Computed values

Crystal; Space group; Case; Functional; Remark; Computed bandgap [eV]; observed
CuCd2GaTe4; I-42m; -; DD-r2SCANH with spin-orbit coupling; -; 1.10; -
Cs₂NbF₆; P3̄m1, trigonal; -; HSE; -; 2.39; -
GaAl₃N₄; Pmn2₁, orthorhombic; -; G0W0 with spin-orbit coupling; -; 5.59; Al0.75Ga0.25N (alloy, wurtzite, P63mc): band gap 5.25 eV (film, 300 K, deep-UV photoluminescence)
Cu2B2SeS3; C2; -; HSE; -; 2.57; -
Sc4GeTe4; Ibam; -; HSE; -; 0.00; -
Sc₂Ti₂O₇; Fd3̄m, cubic; -; an optimally tuned hybrid; -; 4.24; -
Li₂WO₄ (dilithium tungstate); Fd3̄m, cubic; -; r2SCAN+U; -; 5.33; Li2WO4 (R-3): optical gap 4.1 eV (direct allowed Tauc fit, UV-Vis Kubelka-Munk Tauc plot)
LiTiO(AsO₄) (lithium titanyl arsenate); Pnma, orthorhombic; -; HSE; -; 5.34; -
Ag₂BeGeS₄; I4̄, tetragonal; -; HSE; -; 2.69; -
Sr₂Nb₂O₇ (strontium pyroniobate); C2/m, monoclinic; -; G0W0 with spin-orbit coupling; -; 6.54; Sr2Nb2O7 ((110) layered perovskite, Cmc21): band gap 4.1 eV
In₃GaN₄; Cm, monoclinic; -; DD-r2SCANH with spin-orbit coupling; -; 1.04; -
Li₄SrP₂; R3̄m, rhombohedral; -; HSE; -; 1.65; -
Ho₂TeSe₂; Fddd, orthorhombic; -; HSE; 4f levels left out; 1.46; -
BaGeTeO6; P312; -; DD-RSH-CAM with spin-orbit coupling; -; 7.09; -
Cu2MgSnTe4; I-42m; -; HSE; -; 0.99; -
NaScSnO4; Pmc21; -; HSE; -; 4.56; -
Ho₂HgPb₃; Amm2, orthorhombic; -; r²SCAN; 4f levels left out; 0.00; -
Ba₂Ta₂O₇; Cmcm, orthorhombic; -; r²SCAN; -; 3.43; -
ZnAlAsS; R3m, rhombohedral; -; r2SCANh; -; 2.38; -
CdZnGe₂P₄; I4̄, tetragonal; -; DD-r2SCANH with spin-orbit coupling; -; 1.83; -
KCrO₃F (potassium fluorotrioxochromate(VI)); P1, triclinic; -; HSE06+D3; -; 4.45; -
CsS3; P-1; -; r²SCAN; -; 1.86; -
AgV₃O₈; P2₁/m, monoclinic; -; G0W0 with spin-orbit coupling; -; 1.82; -
Hg₃HfSe₂Cl₆; P2₁/c, monoclinic; -; HSE; -; 3.98; -
KLiZnO₂; C2/m, monoclinic; -; DD-r2SCANH with spin-orbit coupling; -; 5.58; -
LuNbN₂; P6₃/mmc, hexagonal; -; HSE; -; 0.58; -
YB₂C₂; P4/mbm, tetragonal; -; optB86b-vdW; -; 0.00; band gap 0 eV (a metal, no gap)
La₂SnO₅; Pnma, orthorhombic; -; HSE; -; 4.51; -
Ba₂LaTaO₆; C2/m, monoclinic; -; HSE; -; 5.11; -
SrBi4Ti4O15; Cmc21; -; HSE; -; 4.07; -
B20 ruthenium monosilicide; -; start: r²SCAN; GW (G0W0 from r2SCAN); -; 0.44; band gap 0.31 eV (activated resistivity)
SbP₃O₉; Cc, monoclinic; -; HSE; -; 6.04; -